Crystal  Symmetry  Case  Functional  Volume [Å³/atom]  expt.
MgYAu₂Zn₂  P3̄m1  -  DFT (PBEsol)  18  -
SnO₂ (tin(IV) oxide)  P4₂/nmc  -  rigid-ion Morse (force field)  12  SnO2 (P42/mnm): volume 11.91 Å³/atom (diffraction)
Ti₂Pt₃  Cmcm  -  MACE-MPA-0 (machine-learned potential)  16  -
Ba₆SnGeO₂  P4/mmm  (1+1) SL  SOGGA  30  -
MoAu₃  I4/mmm  -  PET-OMat-S (machine-learned potential)  17  -
Gd4BiSbO4  P4/mmm  1 + 1 superlattice  HSE06 hybrid DFT  21  -
Ag₂Ga  Cmcm  -  MACE-MPA-0 (machine-learned potential)  18  -
NiIr₂Si₂  P3̄m1  -  r2SCAN+rVV10  13  -
Ca₂MoSeO₈  I4̄  (1+1) SL  DFT (PBEsol)  13  -
TaMoRu₂Si₂  Pmm2  (2+2) SL  mBEEF  14  -
Ti2SeS  P-3m1  2 + 2 superlattice  N12  15  -
Rb₂AgAuC₄  Pmmm  (1+1) SL  HSE06 hybrid DFT  28  -
Y₂Co₄SiGe  Amm2  (1+1) SL  SevenNet-0 (machine-learned potential)  16  -
HfO₂ (hafnium(IV) oxide)  Pmn2₁  -  DFT (PBEsol)  11  HfO2 (P21/c): volume 11.53 Å³/atom (diffraction)
PbSnTeSe  Pm  (1+1) SL  PET-MAD-S 1.6 (machine-learned potential)  33  -
LiLuPdSi  F-43m  -  SevenNet-0 (machine-learned potential)  16  -